DFT results

- moganite (SiO2): PBEsol cell volume per atom 13.0 Å3/atom; vs measured: volume = 12.67 Å³/atom (298 K, diffraction)
- CsAgS (space group P-6m2): r2SCAN cell volume per atom 29.6 Å3/atom
- tetragonal Mo7Au (space group P4/mmm): r2SCAN cell volume per atom 15.9 Å3/atom
- tetragonal MgHg2ZnS4 (space group I-42m): PBEsol cell volume per atom 23.0 Å3/atom
- monoclinic ZnCdP4 (space group Pc): r2SCAN cell volume per atom 21.4 Å3/atom
- Sc2AgIn (space group Fm-3m): HISS cell volume per atom 21.4 Å3/atom
- trigonal CuAsTe (space group P-3m1): r²SCAN+SOC cell volume per atom 25.0 Å3/atom
- hexagonal BaSe (space group P63/mmc): MS-PBEl cell volume per atom 37.0 Å3/atom; vs measured: BaSe (Fm-3m): volume = 35.94 Å³/atom (diffraction)
- rhombohedral YAsO3 (space group R3m): r2SCAN cell volume per atom 17.4 Å3/atom
- tetragonal MgScRh (space group I4mm): PBEsol cell volume per atom 18.1 Å3/atom
- BaTiP2 (space group R-3m): OFR2 cell volume per atom 22.2 Å3/atom
- tetragonal ZrCuAl2 (space group P4/mmm): revTPSS cell volume per atom 16.0 Å3/atom